DFT results

r2SCAN+D3(BJ) run on 1T-PtS2 finished: cell volume per atom = 18.5 Å³/atom [measured: volume 18.26 Å³/atom (diffraction)]